DFT results

At the DFT (r2SCAN) level, AlAs2In2Sb (space group P3m1) (under an applied pressure of 3 GPa) shows an average volume per atom of 27 Å3/atom.
At the PET-MAD-S 1.6 (machine-learned potential) level, BC8 Ge shows an average volume per atom of 21 Å3/atom. In experiments on Ge (Fd-3m), the volume is 22.64 Å³/atom (298 K, diffraction).
At the MACE-MPA-0 (machine-learned potential) level, Fe4Ni3Pt (space group Cmmm) shows an average volume per atom of 12 Å3/atom.
According to DFT-PBE, ordered Ta0.5Nb0.5N (space group P-6) (-1.5% (0001) biaxial strain) has an average volume per atom of 11 Å3/atom.
At the rVV10 level, Nb2Si4C5 (space group R-3m) shows an average volume per atom of 12 Å3/atom.
According to DFT (r2SCAN), PbSe2Sn (space group R-3m) has an average volume per atom of 28 Å3/atom.
According to DFT-PBE, BiNaS2 (space group R-3m) (-1.6% (0001) biaxial strain) has an average volume per atom of 24 Å3/atom.
At the PET-OMat-S (machine-learned potential) level, CdMgS4Zn2 (space group P3m1) (P3m1 chemical order, 40% hetero-pairs) shows an average volume per atom of 22 Å3/atom.
According to MACE-MPA-0 (machine-learned potential), Al3As2GaSb2 (space group Amm2) has an average volume per atom of 26 Å3/atom.
According to Tersoff (force field), GeSi3 (space group P3m1) has an average volume per atom of 21 Å3/atom.
According to DFT (LDA), HgPbS2 (space group R-3m) (under an applied pressure of 4 GPa) has an average volume per atom of 21 Å3/atom.
According to DFT (r2SCAN), defect chalcopyrite Ga2S4Zn (space group I-4) (+2% (001) biaxial strain) has an average volume per atom of 21 Å3/atom.